Calculations on LiYRhP (F-43m) with r2SCAN50 yield a theoretical band gap of 2.3 eV.
With DFT (r2SCAN), we obtain for B3 beryllium telluride (-2.25% uniaxial deformation along [110], cell otherwise fixed) (remark: without LO-TO splitting) a highest-frequency Γ mode without LO–TO splitting of 477 cm⁻¹. Measurements on BeTe (F-43m) find a highest zone-centre phonon of 461 cm⁻¹ (film, Raman scattering).
Calculations on Hg2AsI2 (P-1, No. 2) with r2SCAN+D3(BJ) yield a maximum distance from I to its first-shell neighbors of 2.757 Å.
Calculations on PtAl4Si (P4/mmm) with DFT-PBEsol yield a volume per atom of 17 Å3/atom.
Calculations on TaCoGe (F-43m, No. 216) with DFT (r2SCAN) yield a length of lattice vector a of 5.664 Å, a mass density of 11.43 g/cm^3, a mean nearest-neighbour (NN) spacing of 2.452 Å and an average distance d_avg from Ta to the 4 nearest atoms of 2.452 Å.
Calculations on ordered HfSe1.5Te0.5 (P3m1, No. 156) (-2.25% uniaxial strain parallel to [1-100]) with r2SCAN+D3(BJ) yield a DOS within ~0.2 eV of E_F of 0.153 states/eV per atom, a strain energy of 4.575 meV atom⁻¹ and a σ_uniaxial (tensile > 0) of -2.410 GPa.
With DFT (r2SCAN), we obtain for Ti2Ge5C7 (R3m, No. 160) a softest optical mode frequency at q = 0 (negative if unstable) of 56.75 cm⁻¹, a mean high-frequency relative permittivity of 10.02 and a zero-frequency electronic refractive index (directional average) of 3.165.
With HSE12, we obtain for 4H-ZnS (P63mc) a theoretical band gap of 3.8 eV. Experiment gives it a band gap of 3.85 eV (4H).
With DFT (LDA), we obtain for BaSrAuBi (F-43m, No. 216) a softest optical mode frequency at q = 0 (negative if unstable) of 45.61 cm⁻¹.
With SCAN+rVV10, we obtain for Hf4N (Pm-3m, No. 221) (-2.25% uniaxial deformation along [001], cell otherwise fixed) a DOS within ~0.2 eV of E_F of 0.798 states/eV per atom, a strain energy of 7.046 meV atom⁻¹ and a σ_uniaxial (tensile > 0) of -6.456 GPa.
With vdW-DF3-opt2, we obtain for CsScS2 (P63/mmc, No. 194) (-4.5% uniaxial strain parallel to [1-100]) a theoretical direct band gap of 2.169 eV.
With PET-OMat-S (machine-learned potential), we obtain for Sc3Cu2Sn3 (P-62m) an elastic tensor component C44 of 60.13 GPa, a ν_H of 0.272, a longitudinal wave speed c_L in a polycrystal of 4.435 km/s, a polycrystalline transverse sound velocity of 2.481 km/s and a Debye temperature from elastic wave velocities of 301.6 K.
Calculations on NaAgAl2S2Te2 (C2) with hybrid DFT (HSE06) (remark: doubtful: it includes the strain energy of another functional's geometry) yield a ΔE_mix vs. I212121 AgAlSTe and I212121 NaAlSTe of 0.202 meV atom⁻¹.
Calculations on Hf3Zn2In (P4/mmm) (-0.5% uniaxial strain along [001]) with rSCAN yield a DOS within ~0.2 eV of E_F of 0.741 states/eV per atom.
Calculations on ZrMo3S6Te2 (P3m1) with r2SCAN+D3(BJ) yield an elastic tensor component C33 of 53.46 GPa, an elastic tensor component C44 of 11.82 GPa, a maximum site-projected spin moment of 0.013 μ_B and a ν_H of 0.264.
Calculations on Cr4N (Cmmm, No. 65) with HISS (remark: doubtful: it relaxed to a cell whose proportions differ from the given one's by over 8%) yield a volume per atom of 10 Å3/atom.
With PET-OMAD-S+D3(BJ) (machine-learned potential), we obtain for indium(III) antimonide (+2% uniaxial strain parallel to [110]) a strain energy of 2.089 meV atom⁻¹ and a σ_uniaxial (tensile > 0) of 1.059 GPa.
With mBEEF, we obtain for Hf2ZrSe4S2 (Cm, No. 8) a hole eff. mass (directional harmonic avg.) of 0.697 m_0 and a ΔE_mix vs. Cm Hf2ZrS6 and Cm Hf2ZrSe6 of 2.928 meV atom⁻¹.
With rSCAN, we obtain for Mo2AlSb3 (P-4m2) (on the lattice of Nb2AlSb3) a DOS within ~0.2 eV of E_F of 0.797 states/eV per atom.
Calculations on Ge2SnS2Te (P3m1, No. 156) with HSEsol+SOC yield a theoretical direct band gap of 0.480 eV.
Calculations on Ni2PbO4 (Fd-3m, No. 227) with DFT (r2SCAN) yield a length of lattice vector a of 8.678 Å, a mass density of 7.899 g/cm^3 and a mean nearest-neighbour (NN) spacing of 2.055 Å.
Calculations on SrGaAlS4 (P4/nbm) with hybrid DFT (HSE06) yield a theoretical direct band gap of 4.082 eV, a hole eff. mass (directional harmonic avg.) of 0.862 m_0, an isotropic shear modulus μ (Hill approximation) of 22.78 GPa, a Young's modulus (Voigt–Reuss–Hill average) of 56.55 GPa, an elastic tensor component C11 of 57.81 GPa and an elastic tensor component C12 of 20.67 GPa.
Calculations on TiVO4 (Pnc2, No. 30) with DFT (r2SCAN) yield a formation energy per atom of -2.9 eV/atom.
Calculations on A15 Zr3Au with hybrid DFT (HSE06) (remark: without LO-TO splitting) yield a highest-frequency Γ mode without LO–TO splitting of 234 cm⁻¹.
With evGW0@r2SCAN, we obtain for Li2Ba2ZrS5 (C2/m, No. 12) ((001) plane strained biaxially by -0.5%) a theoretical direct band gap of 2.867 eV.
Calculations on HfZr4Zn3 (P4/mmm, No. 123) with PET-OMat-S (machine-learned potential) yield an elastic tensor component C44 of 70.04 GPa, a ν_H of 0.326, a longitudinal wave speed c_L in a polycrystal of 4.471 km/s, a polycrystalline transverse sound velocity of 2.272 km/s and a Debye temperature from elastic wave velocities of 280.4 K.
Calculations on RhAgCu4 (F-43m, No. 216) with DFT (r2SCAN) yield a resistivity ρ at 300 K of 7 μΩ cm.
With hybrid DFT (HSE06), we obtain for ordered Ga0.2Al0.8N (Immm, No. 71) (-1.5% uniaxial strain parallel to [010]) a theoretical band gap of 4.6 eV.
With HSE12s+SOC, we obtain for Si3Se4 (C2/m) a theoretical band gap of 0.0 eV.
Calculations on NbAl2 (Cmmm, No. 65) with DFT (r2SCAN) yield a DOS within ~0.2 eV of E_F of 0.396 states/eV per atom.
With AM05, we obtain for Al4NP2Sb (P-4m2, No. 115) (remark: doubtful: the gap is so narrow that the bands may be crossed or inverted) a theoretical direct band gap of 0.087 eV.
Calculations on ScZr3N4 (Pm-3m, No. 221) with hybrid DFT (HSE06) yield a DOS within ~0.2 eV of E_F of 0.209 states/eV per atom.